We ran HSE06 on CaLaFeO₄ (C222₁) and found that its calculated band gap Eg is 3.53 eV. We ran r²SCAN+rVV10 on C₁₄H₁₀ClN₃S₂ (P2₁) and found that its ∂Eg/∂p is -70.9 meV/GPa, its calculated V(dE_g/dV) is 0.95 eV, its calculated rate of change of the minimum vertical gap with the natural logarithm of volume is 0.91 eV and its bulk modulus is 13.4 GPa. We ran r²SCAN+rVV10 on TmTe2 (P4/nmm) and found that its 5d-projected local density of states at the Fermi level per eV per thulium atom is 0.078, its 5s-projected local density of states at the Fermi level per eV per tellurium atom is 0.011 and its 5p-projected local density of states at the Fermi level per eV per tellurium atom is 0.17. When CoO2 (Pnnm) is calculated with r²SCAN+U, the 3d-projected local density of states at the Fermi level per eV per cobalt atom is 0.023 and the 2p-projected local density of states at the Fermi level per eV per oxygen atom is 0.019. We ran r2SCAN on Rh₄PtZn₅ (P4/mmm) and found that its intraband plasma frequency is 6.23 eV, its vF,rms is 7.42 ×10⁵ m/s, its ρλ is 9.82 ×10⁻¹⁶ Ω m², its smallest principal plasma frequency is 5.37 eV, its maximum Drude plasma frequency is 6.62 eV and its best-axis ρλ is 8.46 ×10⁻¹⁶ Ω m². When silicon dicarbodiimide (Pn3̄m) is calculated with r2SCAN, the energy above the ground-state hull is 222 meV atom⁻¹, the cohesive energy Ec is 5.79 eV per atom and the density is 1.23 g cm⁻³. When Ca₃Rh (Cmcm) is calculated with r²SCAN+rVV10, the bandwidth of hyperbolic dispersion is 0.00 eV and the mean ε2 over 800–2500 nm (interband only, no Drude term) is 29. We ran r²SCAN+rVV10 on LiHg₂Cl₅ (P1) and found that its energy separation between the two highest valence bands is 0.06 eV. When TiCoIrZn (F4̄3m) is calculated with r2SCAN, the volume is 13.3 Å³/atom. We ran r²SCAN+rVV10 on GaUCl₆ (C2/m) and found that its electron occupation of the 3p subshell per chlorine atom is 5.2 and its occupied Cl 3p band centre relative to the VBM is -2.43 eV. We ran r2SCAN on Ag₃Sn₄ (C2/m) and found that its ε2 at 3 eV excluding the intraband (Drude) term is 8.6 and its ε2 at 5 eV excluding the intraband (Drude) term is 4.0. We ran r2SCAN on ScMgRu (Cmcm) and found that its ε2 at 3 eV excluding the intraband (Drude) term is 15 and its ε2 at 5 eV excluding the intraband (Drude) term is 8.4. When Ba₂SrPd₄Bi₃ (P4̄m2) is calculated with r²SCAN+rVV10, the mean Ba Bader volume is 28.1 Å^3, the mean Sr Bader volume is 19.1 Å^3, the mean Pd Bader volume is 25.4 Å^3 and the mean Bi Bader volume is 30.7 Å^3. When YNiSi₃ (Cmmm) is calculated with r2SCAN, the ε2 at 3 eV excluding the intraband (Drude) term is 16 and the ε2 at 5 eV excluding the intraband (Drude) term is 12. We ran r2SCAN on Cu₈Zn₂Al (Immm) and found that its ε2 at 3 eV excluding the intraband (Drude) term is 7.4 and its ε2 at 5 eV excluding the intraband (Drude) term is 6.0. When VOF3 (P21/c) is calculated with r²SCAN+rVV10, the volume is 12.7 Å³/atom. Experimentally, it has a volume of 13.02 Å³/atom (183 K, diffraction). When MnNbO₄ (Pm) is calculated with r²SCAN+U, the mean Bader effective charge QB of Mn is 1.84 e, the mean Bader effective charge QB of Nb is 2.87 e and the mean Bader effective charge QB of O is -1.18 e. We ran r2SCAN on Sr₂Pd₅In₄ (Fmmm) and found that its magnitude of the In quadrupole coupling constant is 262 MHz and its maximum indium nuclear quadrupole resonance (NQR) frequency is 43.0 MHz. When Mn₃Cu₄Ge₂ (P6̄2m) is calculated with r2SCAN, the R(450 nm) is 50 %, the R(550 nm) is 54 %, the R(633 nm) is 57 % and the R(650 nm) is 58 %. We ran r²SCAN+rVV10 on La₄AuTe₂Se (P2/m) and found that its CIE 1976 lightness is 53, its CIE a* is 15, its CIE 1976 b* coordinate is 0.00 and its C* value in CIELAB color space is 15. We ran r²SCAN+rVV10 on BiSn₄Te₃ (I4/mmm) and found that its distance between the nearest bismuth and tin atoms is 3.14 Å and its distance between the nearest tin and tellurium atoms is 3.14 Å. When AgBF4 (Pnma) is calculated with r2SCAN, the single-crystal elastic constant C44 is 6.6 GPa, the single-crystal elastic constant C55 is 15.9 GPa and the single-crystal elastic constant C66 is 13.7 GPa. We ran r2SCAN on Nb₂V₃Mn (R3̄m) and found that its ρλ along the worst axis is 19.1 ×10⁻¹⁶ Ω m². We ran r2SCAN on MgZr₄S₈ (C2/m) and found that its ε2 at 0.5 eV excluding the intraband (Drude) term is 2.0, its ε2 at 0.75 eV excluding the intraband (Drude) term is 1.0, its ε2 at 1 eV excluding the intraband (Drude) term is 0.44, its ε2 at 1.25 eV excluding the intraband (Drude) term is 0.10, its ε2 at 1.5 eV excluding the intraband (Drude) term is 0.11 and its ε2 at 2 eV excluding the intraband (Drude) term is 0.28.